Simulation summary

[PBE+D3(BJ)] monoclinic SnSSe [C2/m]: V/N = 24 Å³/atom
[DFT (LDA)] monoclinic TiSn2S6 (titanium tin sulfide) [C2/m]: V/N = 20 Å³/atom
[rigid-ion Morse (force field)] orthorhombic SrCuFeO3 (strontium copper iron oxide) [Amm2] (remark: doubtful: it relaxed to a cell whose proportions differ from the given one's by over 8%): V/N = 13 Å³/atom
[PET-OMat-S+D3(BJ) (machine-learned potential)] epsilon-InSe: V/N = 29 Å³/atom
[DFT-PBE] cubic GeC7 [P-43m]: V/N = 7 Å³/atom
[DFT-PBE] cinnabar HgTe: V/N = 34 Å³/atom; vs expt.: HgTe (F-43m): volume 33.70 Å³/atom (diffraction)
[PET-OMat-S (machine-learned potential)] orthorhombic Ge2ScSb3Se4Te4 [C222]: V/N = 29 Å³/atom
[MACE-MPA-0+D3(BJ) (machine-learned potential)] rhombohedral Sb2Te3 [R-3m]: V/N = 32 Å³/atom; vs expt.: volume 31.24 Å³/atom (diffraction)
[PET-MAD-S 1.6 (machine-learned potential)] orthorhombic MgCdHgTe3 (magnesium cadmium mercury telluride) [Imm2]: V/N = 35 Å³/atom
[DFT-PBEsol] In3As2Sb [P3m1]: V/N = 30 Å³/atom
[DFT-PBE] wurtzite AlP: V/N = 21 Å³/atom
[PET-OMat-S (machine-learned potential)] monoclinic ordered Sn0.75Ge0.25C [Pm]: V/N = 16 Å³/atom
[DFT-PBEsol] orthorhombic ordered Mg0.4Zn0.6Te [Imm2]: V/N = 30 Å³/atom
[DFT-r2SCAN] tetragonal Ca2TiSnO6 (calcium titanium tin oxide) [P4/mmm]: V/N = 12 Å³/atom
[DFT-PBEsol] Sb4Se3Te3 [C2/m]: V/N = 29 Å³/atom
[MACE-MPA-0 (machine-learned potential)] trigonal Ti4Al2CN [P-3m1]: V/N = 14 Å³/atom
[SevenNet-0+D3(BJ) (machine-learned potential)] monoclinic Hf3S5Se [Cm]: V/N = 22 Å³/atom
[DFT-PBE] Sn5S2Se3 [R-3m]: V/N = 27 Å³/atom
[DFT-r2SCAN] LaFeO3 [Pm-3m] (remark: doubtful): V/N = 12 Å³/atom; vs expt.: LaFeO3 (Pnma): volume 12.14 Å³/atom (275 K, diffraction)
[MACE-MPA-0+D3(BJ) (machine-learned potential)] hexagonal MgS (magnesium sulfide) [P6_3mc]: V/N = 22 Å³/atom; vs expt.: MgS (Fm-3m): volume 17.61 Å³/atom (diffraction)
[DFT-PBE] orthorhombic HfSiO4 [Pmma]: V/N = 23 Å³/atom; vs expt.: HfSiO4 (I41/amd): volume 10.73 Å³/atom (diffraction)
[DFT-r2SCAN] rock-salt SnS [Fm-3m]: V/N = 24 Å³/atom; vs expt.: volume 24.39 Å³/atom (diffraction)
[PBE+D3(BJ)] SnPb3O4 [I4mm]: V/N = 20 Å³/atom
[DFT-PBE] orthorhombic ZrSnS4 (zirconium tin sulfide) [Imma]: V/N = 24 Å³/atom